Simulation summary

At the r2SCAN level, MnPd$_{11}$ [Immm, orthorhombic] (ε$_{biax}$ = +1.6% in the (001) plane) (remark: not the ground state) shows a calculated bandgap energy of 0.00 eV.
At the optPBE-vdW level, CdZnGe$_{2}$As$_{4}$ [I$\bar{4}$, tetragonal] shows a calculated bandgap energy of 0.00 eV.
At the HSE06 level, GeSe$_{2}$ [Fdd2, orthorhombic] (ε$_{biax}$ = -1.2% in the (100) plane) shows a calculated bandgap energy of 2.54 eV. As measured, unstrained GeSe2 (amorphous) has an optical gap of 2.2 eV (optical absorption).
At the HSE06 level, AgScS$_{2}$ [P3m1, trigonal] shows a calculated bandgap energy of 2.62 eV.
According to AM05, MgWCo$_{4}$Ga$_{2}$ [P4/mmm, tetragonal] has a calculated bandgap energy of 0.00 eV.
According to HSE06, MgPd$_{4}$O$_{8}$ [R$\bar{3}$m, rhombohedral] (shear strain of +3.6% between the [11$\bar{2}$0] and [1$\bar{1}$00] directions) (remark: doubtful) has a calculated bandgap energy of 1.13 eV.
According to AM05, HfZr$_{2}$Ag [P4/mmm, tetragonal] (ε$_{biax}$ = -1% in the (110) plane) has a calculated bandgap energy of 0.00 eV.
At the LDA level, SrAl2PtO6 [R-3] shows a calculated bandgap energy of 2.80 eV.
According to B3LYP, YbOCl [R-3m] (-1% uniaxial strain along [11-20]) (remark: 4f levels left out) has a calculated bandgap energy of 6.44 eV.
According to B3PW91, SrCa$_{2}$In$_{2}$As$_{4}$ [P$\bar{1}$, triclinic] (C2/m ordered phase) has a calculated bandgap energy of 1.22 eV.
According to HSE06+D3, C$_{2}$N$_{2}$Te [Cmce, orthorhombic] (at a pressure of 4.5 GPa) has a calculated bandgap energy of 3.74 eV.
According to BEEF-vdW, V$_{5}$Te$_{4}$ [I4/m, tetragonal] (at a pressure of 1.5 GPa) (remark: doubtful) has a calculated bandgap energy of 0.00 eV.
According to HSE06, Cd$_{3}$SnSeTe$_{3}$ [R3m, rhombohedral] (in the Mg$_{3}$SnSeTe$_{3}$ lattice) has a calculated bandgap energy of 0.00 eV.
At the rev-vdW-DF2 level, 4H-SnS$_{2}$ [P6$_{3}$mc, hexagonal] shows a calculated bandgap energy of 1.00 eV. In the lab, it shows a band gap of 2.22 eV (4-layer polytype, optical absorption).
According to evGW0@r²SCAN, Al3PAs2 [I-4m2] has a calculated bandgap energy of 2.24 eV.
At the HSE06 level, hexagonal YSi$_{2}$ (shear strain of +1.12% between the [1$\bar{1}$00] and [11$\bar{2}$0] directions) shows a calculated bandgap energy of 0.00 eV. When unstrained YSi2 (phase not stated) is measured, the band gap is 0 eV (metallic, no gap).
According to r²SCAN50, Ca4N2Se [Cmcm] (at 20 GPa) has a calculated bandgap energy of 4.40 eV.
According to LAK, SrPbMgH$_{6}$ [P3m1, trigonal] has a calculated bandgap energy of 2.31 eV.
At the GAM level, In$_{3}$B$_{2}$As$_{5}$ [Imm2, orthorhombic] shows a calculated bandgap energy of 0.00 eV.
According to r2SCAN, ScIrSi$_{3}$ [I4mm, tetragonal] (in the YIrSi$_{3}$ lattice) has a calculated bandgap energy of 0.00 eV.
At the HSE12s level, AuPd$_{2}$SnBi [P3m1, trigonal] shows a calculated bandgap energy of 0.00 eV.
At the PBEsol level, PbSi4 [Imm2] shows a calculated bandgap energy of 0.00 eV.
At the r2SCAN level, Mg$_{3}$Zn$_{4}$STe$_{6}$ [R3m, rhombohedral] shows a calculated bandgap energy of 1.90 eV.
At the vdW-DF2 level, Sn$_{2}$HfF$_{8}$ [C2/m, monoclinic] shows a calculated bandgap energy of 3.98 eV.